DFT results

| Compound | Symmetry | System | expt. | Functional | Remark | Bulk modulus [GPa] |
|---|---|---|---|---|---|---|
| orthorhombic FeCoPt2Pd2Ni2 | Pmmm, orthorhombic | 1/1 superlattice | - | MACE-MPA-0 (machine-learned potential) | - | 198 |
| HfZnCd | Imma | 1 + 1 superlattice | - | PET-OMat-S (machine-learned potential) | - | 99 |
| wurtzite AlAs | P63mc | - | AlAs (zincblende, F-43m): bulk modulus = 74 GPa | PBE | - | 67 |
| orthorhombic TaNbC2 | Pmm2, orthorhombic | - | - | MACE-MPA-0 (machine-learned potential) | - | 316 |
| tetragonal AlInGaSb3 | P-4m2, tetragonal | 1/1 superlattice | - | MACE-MPA-0 (machine-learned potential) | - | 47 |
| orthorhombic Ta2Ti2Si3Ge | Pmmm, orthorhombic | 1/1 superlattice | - | PET-MAD-S 1.6 (machine-learned potential) | - | 144 |
| monoclinic In4AlGaN6 | Pm, monoclinic | 1/1 superlattice | - | GFN1-xTB (tight binding) | - | 83 |
| monoclinic ZrSnS3Te | P21, monoclinic | 4/4 superlattice | - | PET-OMAD-S (machine-learned potential) | - | 10 |
| tetragonal Ba2SnGeO6 | P4/mmm, tetragonal | 1/1 superlattice | - | rigid-ion Morse (force field) | - | 167 |
| Pd2SiGe | P21/c | 2 + 2 superlattice | - | PET-OMAD-S (machine-learned potential) | - | 146 |
| rhombohedral BaCaNCl | R3m, rhombohedral | - | - | PET-MAD-S 1.6+D3(BJ) (machine-learned potential) | - | 52 |
| trigonal tungsten sulfide selenide | P-3m1, trigonal | 4/4 superlattice | - | PET-OMat-S+D3(BJ) (machine-learned potential) | - | 59 |
| trigonal Zn2TeSe | P3m1, trigonal | - | - | PET-MAD-S 1.6 (machine-learned potential) | - | 53 |
| tetragonal Ba2Sr2TeSe3 | P4/mmm, tetragonal | 1/1 superlattice | - | PET-OMat-S (machine-learned potential) | - | 35 |
| tetragonal TaAsP | P4/mmm, tetragonal | 1/1 superlattice | - | PET-OMAD-S (machine-learned potential) | - | 160 |
| monoclinic InMgSiN3 | Cc, monoclinic | - | - | PET-OMat-S+D3(BJ) (machine-learned potential) | - | 156 |
| trigonal HfZrS2Se2 | P3m1, trigonal | 2/2 superlattice | - | PBE+D3(BJ) | - | 38 |
| tetragonal tungsten silicide | - | - | bulk modulus = 222 GPa | SevenNet-0 (machine-learned potential) | - | 217 |
| 3C-gallium monophosphide | - | - | bulk modulus = 88.7 GPa | MACE-MPA-0+D3(BJ) (machine-learned potential) | - | 83 |
| Ti2TaCrC2 | P63/mmc | - | - | PET-OMat-S (machine-learned potential) | - | 234 |
| rhombohedral Mg2LiAu | R-3m, rhombohedral | 2/2 superlattice | - | SevenNet-l3i5 (machine-learned potential) | - | 43 |
| trigonal Hf2TiCrN4 | P-3m1, trigonal | 1/1 superlattice | - | PET-OMat-S (machine-learned potential) | - | 227 |
| LaYNi2C4 | Pmm2 | 1 + 1 superlattice | - | PET-OMat-S (machine-learned potential) | - | 145 |
| In2PSb | P-4m2 | - | - | PET-MAD-S 1.6+D3(BJ) (machine-learned potential) | - | 54 |
| tetragonal AlGaP2 | P-4m2, tetragonal | 3/3 superlattice | - | GFN1-xTB (tight binding) | - | 69 |
| tetragonal SnGeSi4 | I-4m2, tetragonal | 1/1 superlattice | - | PET-OMat-S (machine-learned potential) | - | 70 |
| trigonal YAl2SiGe | P-3m1, trigonal | 2/2 superlattice | - | PET-OMat-S (machine-learned potential) | - | 71 |
| orthorhombic In3Ga3P2As2Sb2 | Pmm2, orthorhombic | 1/1 superlattice | - | PET-MAD-S 1.6+D3(BJ) (machine-learned potential) | - | 59 |
| monoclinic Ge4S2TeSe | Pm, monoclinic | 1/1 superlattice | - | PET-MAD-S 1.6 (machine-learned potential) | doubtful: it relaxed to a cell whose proportions differ from the given one's by over 8% | 26 |
| orthorhombic Sc4AlInN6 | Pmmm, orthorhombic | 1/1 superlattice | - | PET-OMAD-S (machine-learned potential) | - | 202 |
| monoclinic LaScNb2O8 | Cm, monoclinic | - | - | SevenNet-l3i5 (machine-learned potential) | - | 79 |
| ScAlO3 | Pm-3m | - | ScAlO3 (orthorhombic perovskite, Pnma): bulk modulus = 232 GPa (298 K) | PBEsol | - | 217 |